DFT results

PBEsol run on AlB2N3 (Cc, #9), (010) face, 8.0 Å thick finished: electron affinity χ = 2.92 eV
LDA run on ordered In0.75Ga0.25Se (P3m1, #156), neutral In vacancy (site 3 of 3), 32-atom supercell (remark: doubtful: the moment doesn't fit the electron count, so bands are partly filled on this k-mesh) finished: cell spin magnetic moment = 0.523 μB, highest spin magnetic moment among all atomic sites = 0.048 μB
PBE run on Pb3Ti2SnO9 (Cmm2, #35), neutral Sn on the Pb site (site 2 of 2), 30-atom supercell finished: mean radial displacement of the defect's first coordination shell (positive outward) = 0.027 angstrom, maximum host-atom displacement = 0.191 angstrom
r2SCAN+D3(BJ) run on Pt2SSe2Te (P3m1, #156), Cl substitutional on Te, with 11.1% chlorine (remark: doubtful) finished: density of electronic states g(E) within roughly 0.4 eV on either side of the Fermi level = 0.240 states/eV per atom
PBE run on ordered NiSe0.5S0.5 (P-6m2, #187), (11-20) face, 7.1 Å thick finished: mean nearest-neighbor separation = 2.254 angstrom, vertical distance between the film's topmost and bottommost nuclei = 7.517 angstrom, minimum nearest-neighbour distance = 2.209 angstrom
PBEsol run on Ti2CSn MAX phase, neutral C self-interstitial, 32-atom supercell, +1.6% in-plane biaxial strain, (0001)-oriented in the ordered crystal's frame finished: density of electronic states g(E) within roughly 0.4 eV on either side of the Fermi level = 0.505 states/eV per atom
PBEsol run on TiReSi (P31m), V substituting for Re, 1 in 9 finished: substitution energy = 0.53 eV
PBEsol run on BaSnZr2O6 (Pmm2, #25), Bi substitutional on Sn, 1/4 substitution finished: cell spin magnetic moment = 1 μB, highest spin magnetic moment among all atomic sites = 0.145 μB
PBEsol run on CoNiSi2 (Pmn2_1, #31), Sb substitutional on Si (site 2 of 2), ε_biaxial = -1.5%, strain plane (100) in the ordered-cell basis, Sb doping level 6.25% finished: density of electronic states g(E) within roughly 0.4 eV on either side of the Fermi level = 0.314 states/eV per atom
MACE-MPA-0 (machine-learned potential) run on Co2B (I4/mcm), (101) surface, 8.0 Å film finished: surface energy per unit area = 2.72 J m⁻²
PBE run on KNbS2 (P6_3/mmc, #194), (11-20) face, 8.5 Å thick finished: IP = 2.27 eV
PBE run on Ta3NbAs3P (C2) finished: mixing energy relative to Nb4As3P and Ta4As3P in the C2 structure = -0.968 meV/atom
LDA run on VSiC2 (R3m), (11-20) surface, 9.2 Å film (remark: doubtful: it includes the strain energy of another functional's geometry) finished: surface energy per unit area = 2.47 J m⁻²
r2SCAN run on ordered InP0.375As0.625 (P2, #3), Sn substitutional on In (site 5 of 5), with 12.5% tin finished: unit-cell edge length a = 8.617 angstrom, b-axis length = 6.060 angstrom, unit-cell parameter c = 9.582 angstrom, mean distance between the dopant and its 4 nearest neighbours = 2.689 angstrom, relative change in volume per atom = 1.963 %
LDA run on gamma-Mg2GeO4, neutral Ge vacancy, 28-atom supercell (remark: doubtful: the cell, or its vacuum, may be too small for this result) finished: highest spin magnetic moment among all atomic sites = 0.745 μB
PW91 run on ordered CrP0.5As0.5 (Pmn2_1, #31), (100) face, 9.3 Å thick (remark: doubtful) finished: workfunction = 4.50 eV
LDA run on anti-CdCl2-type Cs2O (R-3m, #166), (11-20) face, 10.3 Å thick finished: electron affinity χ = 1.84 eV; vs measured: Cs2O (R-3m): electron affinity 0.6 eV (approximate)
WC run on SnPb2SeTe2 (P-3m1), (11-20) surface, 8.9 Å film (remark: doubtful: it includes the strain energy of another functional's geometry) finished: surface energy per unit area = 0.40 J m⁻²
PBEsol run on BaPd2SbBi (Pmm2, #25), (010) face, 12.2 Å thick (remark: doubtful: it includes the strain energy of another functional's geometry) finished: surface energy per unit area = 0.81 J m⁻²
PBE run on WGeSi (I4mm, #107) finished: elastic stiffness constant C13 = 95.44 GPa, elastic stiffness constant C33 = 423.6 GPa, elastic stiffness constant C44 = 166.2 GPa
PBEsol run on GeSe, isolated sheet finished: IP = 4.70 eV
LDA run on CsPbBr3 (I4/mcm), (100) surface, 4.0 Å film finished: electron affinity χ = 4.23 eV
PBE+D3(BJ) run on InS (C2/m, #12), isolated sheet, number of layers: 2 finished: electron affinity χ = 3.88 eV
HSE06@PBE run on chalcopyrite MgSiN2 (I-42d), (110) surface, 4.9 Å film finished: calculated energy gap = 3.20 eV; vs measured: bulk MgSiN2 (wurtzite-type superstructure, orthorhombic, Pna21): band gap 5.6 eV (powder, X-ray absorption and emission spectroscopy)
PET-OMat-S (machine-learned potential) run on In2GaN3 (C2/m, #12), neutral In vacancy, biaxial ε∥ = +2.25% in (10-10) ({211} in cubic indices), 24 atoms/cell, μi from the pure elements (remark: doubtful: the cells may differ in a second way, such as a distortion that only some of them made, so their differences needn't come from the stated change) finished: ΔEf = 2.91 eV
LDA run on In3P2Sb (P3m1, #156), As substitutional on P (site 1 of 2), 1/8 substitution (remark: doubtful) finished: substitution energy = -0.05 eV
PBE run on ScBN2 (C2/m, #12), (001) face, 9.8 Å thick finished: workfunction = 4.32 eV
PBE run on Sr2SnBiP2 (P4mm, #99) finished: elastic stiffness constant C44 = 14.39 GPa
PET-OMat-S (machine-learned potential) run on LaY2 (P-6m2) finished: shear modulus (VRH average) = 16.33 GPa, Hill-averaged Young's modulus = 41.81 GPa, elastic stiffness constant C11 = 52.26 GPa, elastic stiffness constant C12 = 18.26 GPa, elastic stiffness constant C13 = 21.79 GPa, elastic stiffness constant C33 = 58.63 GPa
PBE run on Si4GeCSn2 (Cm, #8) (remark: doubtful: it includes the strain energy of another functional's geometry) finished: ΔEf = 0.29 eV/atom
LDA run on PbSi5GeC5 (Cm, #8) finished: density of electronic states g(E) within roughly 0.4 eV on either side of the Fermi level = 0.092 states/eV per atom
LDA run on In4Al3GaN8 (Pm, #6) finished: ΔEf = -0.92 eV/atom